Simulation summary

Q: What does r²SCAN give for CaBi₂RuO₆ (R3)?
A: The lattice constant a is 5.783 Å and the lattice constant c is 14.53 Å.

Task: estimate the r²SCAN result for sulfur-site phosphorus (site 2 of 4) in MgZn₇S₄Se₄ (Cm) (on 1 of 8 sublattice sites).
Answer: lattice constant a 14.46 Å, lattice constant b 3.925 Å, lattice constant c 13.66 Å, mean distance from the doped site to its 4 nearest neighbours 2.324 Å and change in volume per atom 0.093 %

Q: What does r²SCAN give for vanadium-site tungsten in VRh₃ (Pm3̄m) (on 1 of 8 sublattice sites)?
A: The lattice constant a is 3.782 Å, the mean distance from the doped site to its 12 nearest neighbours is 2.685 Å and the change in volume per atom is 0.629 %.

Q: What does r²SCAN give for orthorhombic calcium ferrate(IV)?
A: The lattice constant a is 5.320 Å, the lattice constant b is 7.479 Å and the lattice constant c is 5.286 Å.
When it is measured, a = 5.348, b = 7.573, c = 5.348 Å (293 K, synchrotron X-ray diffraction, on the paper's own axes).

Q: What does HSE06 give for BeZn2Se2Te (P3m1)?
A: The lattice constant a is 4.016 Å, the lattice constant c is 9.822 Å, the density is 5.147 g/cm³, the mean distance to the nearest neighbour is 2.381 Å and the shortest distance between two atoms is 2.219 Å.

Task: estimate the r²SCAN result for TiSnS₄ (P2₁/c).
Answer: lattice constant a 6.144 Å, lattice constant b 6.171 Å, lattice constant c 6.141 Å, density 4.206 g/cm³, mean distance to the nearest neighbour 2.449 Å and β of the conventional cell 90.38 °

Task: estimate the HSE06+D3 result for HgO (mercury(II) oxide) (P3₂21) (remark: doubtful: two programs disagree under rev-vdW-DF2).
Answer: lattice constant a 3.671 Å and lattice constant c 8.857 Å
As measured, HgO (P3221) has a = 3.577, c = 8.681 Å (trigonal).

Q: What does PBEsol give for fergusonite samarium niobate?
A: The lattice constant a is 7.087 Å, the lattice constant b is 11.03 Å, the lattice constant c is 5.095 Å, the density is 6.763 g/cm³, the mean distance to the nearest neighbour is 1.965 Å and the β of the conventional cell is 130.7 °.
Measurements on it find b = 11.18 Å (powder XRD, on the paper's own axes).

Q: What does r²SCAN give for copper-site zinc (next to 5 Al, 2 Cu and 3 Pt) in Pt₂Cu₃Al₄ (P2/m) (on 1 of 12 sublattice sites)?
A: The lattice constant a is 5.087 Å, the lattice constant b is 4.064 Å, the lattice constant c is 6.844 Å, the mean distance from the doped site to its 10 nearest neighbours is 2.651 Å and the change in volume per atom is 0.704 %.

Task: estimate the r²SCAN result for Sb substituting for Nb in Ta6Nb2CN3 (P2/m) (1 in 4).
Answer: lattice constant a 5.330 Å, lattice constant b 3.087 Å, lattice constant c 10.07 Å, mean distance from the doped site to its 3 nearest neighbours 2.643 Å and change in volume per atom 1.887 %

Q: What does r²SCAN give for tellurium-site chlorine in Y₄As₃Te (P6₃/mmc) (on 1 of 6 sublattice sites)?
A: The lattice constant a is 4.154 Å, the lattice constant c is 27.50 Å, the mean distance from the doped site to its 6 nearest neighbours is 3.168 Å and the change in volume per atom is -0.669 %.

Task: estimate the r²SCAN result for Mg₃Y₃Au₂Ga (P6̄2m).
Answer: lattice constant a 7.652 Å and lattice constant c 4.024 Å

Q: What does r²SCAN give for ruthenium-site bismuth in LaRuSbO₆ (P312) (on 1 of 6 sublattice sites)?
A: The lattice constant a is 5.334 Å, the lattice constant c is 5.161 Å, the mean distance from the doped site to its 6 nearest neighbours is 2.317 Å and the change in volume per atom is 1.938 %.

Q: What does HSE06 give for oxygen-site sulfur (site 4 of 4) in BaCaC₂O₆ (P2₁/m) (on 1 of 24 sublattice sites)?
A: The lattice constant a is 6.603 Å, the lattice constant b is 5.295 Å, the lattice constant c is 8.434 Å, the mean distance from the doped site to its nearest neighbour is 1.737 Å and the change in volume per atom is 4.534 %.

Task: estimate the PBEsol result for iron-site cobalt in Fe₃GaSi₂ (P6/mmm) (16.7% Co doping).
Answer: lattice constant a 4.894 Å, lattice constant c 3.743 Å, mean distance from the doped site to its 10 nearest neighbours 2.402 Å and change in volume per atom -0.611 %

Task: estimate the PBEsol result for arsenic-site silicon (next to 6 Rh and 3 Sc) in ScRhAs (P31m) (on 1 of 9 sublattice sites).
Answer: lattice constant a 6.582 Å, lattice constant c 3.810 Å, mean distance from the doped site to its 9 nearest neighbours 2.538 Å and change in volume per atom -0.534 %